DFT results

## CdSr [Pm-3m, cubic]
RPBE results
electronic density of states near the Fermi level (within about 0.2 eV): 0.778 states/eV per atom
Fermi velocity averaged over the Fermi surface: 5.570 10⁵ m/s

## chalcopyrite copper gallium telluride [I-42d, tetragonal], -1.5% [001] uniaxial strain
PBE results
a: 6.125 Å
c-axis length: 11.98 Å
D<sub>calc</sub>: 5.740 g/cm^3
⟨d<sub>NN</sub>⟩: 2.611 Å
minimum first-shell distance around Cu: 2.589 Å
longest center-to-vertex distance in the Cu coordination polyhedron: 2.589 Å
measured: unstrained CuGaTe2 (chalcopyrite, I-42d): a = 6.013, c = 11.92 Å, density = 5.99 g/cm³

## CoOPdSe [R3m, rhombohedral]
PBEsol results
electronic density of states near the Fermi level (within about 0.2 eV): 0.715 states/eV per atom
Fermi velocity averaged over the Fermi surface: 2.005 10⁵ m/s
modulus of rigidity (Hill average): 34.57 GPa
VRH-averaged elastic modulus E: 95.97 GPa
elastic modulus C<sub>11</sub>: 155.8 GPa
elastic modulus C<sub>12</sub>: 101.3 GPa

## wüstite (ferrous oxide), initially I4/mmm
PBE results
remark: doubtful: it includes the strain energy of another functional's geometry
relative energy (rocksalt phase = 0): 0.02 meV/atom

## O<sub>7</sub>TaY<sub>3</sub> [Cmmm, orthorhombic]
PBE results
cell volume per atom: 14 Å^3/atom
measured: O7TaY3 (C2221): volume = 13.17 Å³/atom (diffraction)

## CdHgMgSe<sub>3</sub> [P3m1, trigonal], (11-20) biaxial strain, ε = +1.6%
MACE-MPA-0 (machine-learned potential) results
strain-induced change in total energy: 3.144 meV/atom
direction-averaged in-plane stress σ<sub>ip</sub> (positive for tension): 1.069 GPa

## Hf3Zr2Se10 [P-3m1], -0.5% biaxial strain in the (0001) plane
PBE+D3(BJ) results
strain-induced change in total energy: 0.514 meV/atom
direction-averaged in-plane stress σ<sub>ip</sub> (positive for tension): -0.693 GPa

## LiZnC12 [P6/mmm]
PBEsol results
electronic density of states near the Fermi level (within about 0.4 eV): 0.134 states/eV per atom

## Mo<sub>2</sub>S<sub>8</sub>VW [Pm, monoclinic]
r2SCAN+D3(BJ) results
electronic density of states near the Fermi level (within about 0.4 eV): 0.386 states/eV per atom

## CdLaO<sub>4</sub>Sc [I4mm, tetragonal]
mBJ results
hole eff. mass (directional harmonic avg.): 1.104 m_0

## S<sub>4</sub>SnTa, two-dimensional structure
LDA results
electronic density of states near the Fermi level (within about 0.2 eV): 0.423 states/eV per atom

## AlGaInSb<sub>3</sub> [P3m1, trigonal], +2.4% [11-20] uniaxial strain
PBEsol results
strain-induced change in total energy: 3.134 meV/atom
uniaxial normal stress (compression negative): 1.463 GPa

## NaCl-type indium monotelluride, pressure: 2 GPa
PBEsol results
electronic density of states near the Fermi level (within about 0.2 eV): 0.470 states/eV per atom

## BiNb [I4<sub>1</sub>md, tetragonal], (001) biaxial strain, ε = +0.8%
PW91 results
computed energy band gap: 0.0 eV

## boron nitride [P-6m2, hexagonal], sheared by +0.75% between the [1-100] and [0001] axes
rev-vdW-DF2 results
remark: doubtful: differences from other cells or methods may come from unequal k-meshes, smearings or other settings; without LO-TO splitting
top zone-centre optical mode: 1345 cm⁻¹
measured: unstrained BN (hexagonal, AA' stacking, P63/mmc): highest zone-centre phonon = 1367 cm⁻¹ (infrared spectroscopy)

## Cd<sub>2</sub>O<sub>4</sub>Ti [Pbam, orthorhombic], in the Cd<sub>2</sub>SnO<sub>4</sub> lattice
HSE06 results
computed energy band gap: 2.8 eV

## CdMgS<sub>6</sub>Zn<sub>4</sub> [R3m, rhombohedral], (11-20) biaxial strain, ε = +1%
r2SCAN+rVV10 results
computed energy band gap: 2.2 eV

## Se<sub>4</sub>SnV [P2/m, monoclinic], in the VSnS<sub>4</sub> lattice
PBE+D3(BJ) results
computed energy band gap: 0.0 eV

## CGe<sub>2</sub>Si<sub>2</sub>Zr [Cm, monoclinic]
r²SCAN results
D<sub>calc</sub>: 4.691 g/cm^3
⟨d<sub>NN</sub>⟩: 2.106 Å
a: 13.22 Å
unit cell dimension b: 3.095 Å
c-axis length: 5.800 Å
lattice angle β of the conventional cell: 114.7 degrees

## AlAs<sub>4</sub>BIn<sub>2</sub> [Cm, monoclinic]
mBJ results
computed energy band gap: 0.2 eV

## GeSi [P3m1, trigonal]
LDA results
elastic modulus C<sub>33</sub>: 185.6 GPa
elastic modulus C<sub>44</sub>: 55.82 GPa
polycrystalline Poisson's ratio ν (Hill average): 0.209
empirically predicted hardness H<sub>V</sub>: 9.332 GPa
longitudinal acoustic velocity (polycrystalline average): 6.437 km/s
isotropic aggregate V<sub>S</sub>: 3.903 km/s

## InN [F-43m]
HSE06 results
computed energy band gap: 0.4 eV
measured: band gap = 0.61 eV (zincblende, direct)

## Ga2AlAs3 [P3m1]
PET-OMAD-S+D3(BJ) (machine-learned potential) results
elastic modulus C<sub>44</sub>: 32.36 GPa

## ZrTiO4 [Pmma], -1.5% uniaxial strain along [010]
PBEsol results
longest center-to-vertex distance in the Zr coordination polyhedron: 2.198 Å
mean transverse strain ε<sub>trans</sub>: 0.573 %

## GeO<sub>4</sub>Zr [P2<sub>1</sub>/m, monoclinic], +2% [010] uniaxial strain
PBE results
electron band mass: 1.06 m_0

## GaInS<sub>2</sub> [I4/mcm, tetragonal], initially I4/mcm
rev-vdW-DF2 results
formation energy: -0.6 eV per atom

## Mn<sub>4</sub>O<sub>8</sub>Zn [C2/m, monoclinic]
revPBE results
total magnetic moment per atom: 0.1 Bohr magnetons per atom

## zinc-blende InSb [F-43m]
LDA results
remark: without LO-TO splitting
top zone-centre optical mode: 180 cm⁻¹
measured: highest zone-centre phonon = 180 cm⁻¹ (zinc blende, Raman spectroscopy)

## H<sub>4</sub>MgSr [Cmc2<sub>1</sub>, orthorhombic]
PBE results
remark: without LO-TO splitting
top zone-centre optical mode: 1369 cm⁻¹

## Cd8Se3Te5 [Pm], -1.2% uniaxial strain along [010]
MACE-MPA-0+D3(BJ) (machine-learned potential) results
cell volume per atom: 33 Å^3/atom

## Ca<sub>2</sub>O<sub>6</sub>SnTi [P4/mmm, tetragonal]
mBJ results
remark: doubtful
electron band mass: 0.86 m_0

## CrGeMnP [P3m1, trigonal]
PBEsol results
remark: not the ground state
D<sub>calc</sub>: 7.085 g/cm^3
⟨d<sub>NN</sub>⟩: 2.307 Å
a: 2.933 Å
c-axis length: 6.621 Å
average of the 6 shortest interatomic distances from the Ge site: 2.486 Å